Simulation summary

With r2SCAN meta-GGA, we obtain for the 155Gd Mössbauer spectrum of GdCu6 (space group Pnma) a Gd IS (vs. SmPd3 source) of 0.32 mm/s, a Gd Mössbauer quadrupole coupling constant e²qQ of 1.41 mm/s, a gadolinium electric field gradient (V_zz) of 3.20 ×10²¹ V/m² and an asymmetry parameter of the electric field gradient at Gd of 0.15.
Calculations on NiPt9Zn2 (space group P4/mmm) with r2SCAN meta-GGA yield a minimum Ni–Pt interatomic distance of 2.72 Å, a smallest platinum–platinum separation d_min of 2.72 Å and a minimum Pt–Zn interatomic distance of 2.75 Å.
Calculations on CsLuP2O7 (space group P21/c) with r2SCAN meta-GGA yield a m_e* (DOS) of 0.49 m0, a conduction band effective density of states N_c at room temperature of 8.7e+18 per cm³, an energy separation between the two lowest conduction bands of 1.06 eV, an effective mass (holes) of 16 m0, a hole DOS mass m_dh of 9.9 m0 and an effective density of states at the valence band edge at room temperature of 7.9e+20 per cm³.
With r2SCAN meta-GGA, we obtain for Na3AsO3S (space group R3c) a m_e* (DOS) of 0.43 m0, a conduction band effective density of states N_c at room temperature of 7.1e+18 per cm³, an energy separation between the two lowest conduction bands of 1.37 eV, an effective mass (holes) of 5.5 m0, a hole DOS mass m_dh of 15 m0 and an effective density of states at the valence band edge at room temperature of 1.4e+21 per cm³.
Calculations on RbAuI6 (space group P-1) with r²SCAN+rVV10 yield a rubidium electric field gradient (V_zz) of -2.95 ×10²¹ V/m², an asymmetry parameter of the electric field gradient at Rb of 0.51, a Rb quadrupolar coupling magnitude of 9.53 MHz and a maximum rubidium nuclear quadrupole resonance (NQR) frequency of 4.97 MHz.
With r2SCAN meta-GGA, we obtain for Ti6C3O2N (space group C2/m) a Ti-3d N(E_F) per eV per Ti atom of 0.54, a C-2p N(E_F) per eV per C atom of 0.050, an O-2p N(E_F) per eV per O atom of 0.082 and a N-2p N(E_F) per eV per N atom of 0.069.
With r2SCAN meta-GGA, we obtain for Y2Ti3O9 (space group Pnma) a C44 of 99.3 GPa, a C55 of 92.3 GPa and a C66 of 126 GPa.
With r2SCAN meta-GGA, we obtain for europium iron arsenide (space group I4/mmm) a compression modulus of 62 GPa. In the lab, it shows a bulk modulus of 39.3 GPa (tetragonal, powder, 300 K, high-pressure XRD).
Calculations on Ti2ZnAl (space group P4/mmm) with r2SCAN meta-GGA yield a C11 of 220 GPa, a C12 of 41.1 GPa, a C13 of 85.3 GPa, a C33 of 181 GPa, a C44 of 111 GPa and a C66 of 41.6 GPa.
With r2SCAN meta-GGA, we obtain for Sc3Au4 (space group I4/mmm) a N(E_F) of 0.43 per eV per atom.
With r²SCAN+rVV10, we obtain for C2H7N3O3 (space group Pna21) a V/N of 8.0 Å^3/atom. Experimentally, C2H7N3O3 (Pna21) has a volume of 8.51 Å³/atom (295 K, diffraction).
Calculations on NbV3Te8 (space group Cm) with r²SCAN+rVV10 yield a formation energy from the elements of -0.47 eV atom⁻¹.